DFT results

| crystal | symmetry | system | theory | remark | theoretical band gap Eg [eV] | measured |
|---|---|---|---|---|---|---|
| LaU3As4 | Pm-3m, No. 221 | - | HISS | - | 0.00 | - |
| Pd5Ge | C2/m, No. 12 | (110) facet, 4.4 Å film | hybrid DFT (HSE06) | - | 0.00 | - |
| AcOCl | P4/nmm, No. 129 | (100) facet, 6.3 Å film | optPBE-vdW | - | 3.03 | - |
| K2CdCl4 | C2/m, No. 12 | - | HISS | - | 5.64 | - |
| ZnSe | R3m, No. 160 | (11-20) facet, 4.0 Å film | hybrid DFT (HSE06) | - | 3.64 | bulk ZnSe (F-43m): band gap = 2.69 eV (free-exciton photoluminescence at room temperature) |
| Cs2NaTiF6 | Fm-3m | (110) surface, 6.2 Å film | hybrid DFT (HSE06) | - | 2.54 | - |
| Ba2RhNi | R3m | (11-20) surface, 8.5 Å film | BEEF-vdW | - | 0.00 | - |
| LaNi2Si2 | P4/nmm, No. 129 | (100) facet, 6.1 Å film | r2SCAN+rVV10 | - | 0.00 | - |
| CsInBr3 | Fm-3m, No. 225 | (110) facet, 16.1 Å film | hybrid DFT (HSE06) | - | 1.86 | - |
| AgCl | P4_2/mnm, No. 136 | (110) facet, 22.5 Å film | hybrid DFT (HSE06) | doubtful: the cells may differ in a second way, such as a distortion that only some of them made, so their differences needn't come from the stated change | 2.44 | bulk AgCl (Fm-3m): band gap = 3.25 eV (0 K, indirect) |
| HfTi4N4 | I4/m, No. 87 | (001) facet, 8.4 Å film | r2SCAN+SOC | - | 0.00 | - |
| B11 TiAu | P4/nmm | - | r2SCAN+SOC | - | 0.00 | - |
| CoNi2B | P1, No. 1 | - | DFT (r2SCAN) | - | 0.00 | - |
| YNiCuZn | R3m, No. 160 | (11-20) facet, 8.3 Å film | hybrid DFT (HSE06) | - | 0.00 | - |
| V3B4 | Immm | (010) surface, 6.0 Å film | DFT-PBEsol | - | 0.00 | - |
| BaCu2Al | - | (10-10) surface slab, about 7 Å thick (on the ordered crystal's own axes), with Co for the outermost Cu | hybrid DFT (HSE06) | - | 0.00 | - |
| Mg5ZnO6 | P-4m2 | (110) surface, 11.9 Å film | hybrid DFT (HSE06) | - | 3.43 | - |
| Cu2Al2TeSeS2 | P1 | - | hybrid DFT (HSE06) | - | 2.33 | - |
| Cs2AgAuTe2 | P-6m2, No. 187 | (11-20) facet, 7.1 Å film | hybrid DFT (HSE06) | - | 2.38 | - |
| UB12 | Fm-3m, No. 225 | (001) facet, 3.7 Å film | hybrid DFT (HSE06) | - | 0.00 | bulk UB12 (cubic UB12 type, Fm-3m): band gap = 0 eV (a metal, no gap) |
| CaSnS2 | P4/nmm | - | HLE17 | - | 1.29 | - |
| Hf2V2SiGe | Cmcm | - | DFT (r2SCAN) | - | 0.00 | - |
| ZrNbCAs | P-3m1, No. 164 | (11-20) facet, 6.7 Å film | HSE12s | - | 0.00 | - |
| Nb4B7C | P-6m2, No. 187 | - | HISS | - | 0.00 | - |
| TiSiO4 | P-42_1m, No. 113 | (100) facet, 8.7 Å film | hybrid DFT (HSE06) | - | 3.90 | - |
| WPtNi2 | I-4m2 | (100) surface, 5.5 Å film | hybrid DFT (HSE06) | - | 0.00 | - |
| Sc4RuPd3 | P4/mmm, No. 123 | - | hybrid DFT (HSE06) | - | 0.00 | - |
| MgNi2In4 | R-3m, No. 166 | (10-11) facet, 11.1 Å film | hybrid DFT (HSE06) | - | 0.00 | - |
| MgBi2F12 | P-1, No. 2 | - | HSE12s | - | 5.32 | - |
| In5N2P3 | Cm, No. 8 | (010) facet, 5.8 Å film | hybrid DFT (HSE06) | - | 1.52 | - |
| HfTiTaPd | P4mm, No. 99 | (110) facet, 4.6 Å film | hybrid DFT (HSE06) | - | 0.00 | - |
| Rb3NbSe3Te | Cmc2_1, No. 36 | - | hybrid DFT (HSE06) | - | 2.42 | - |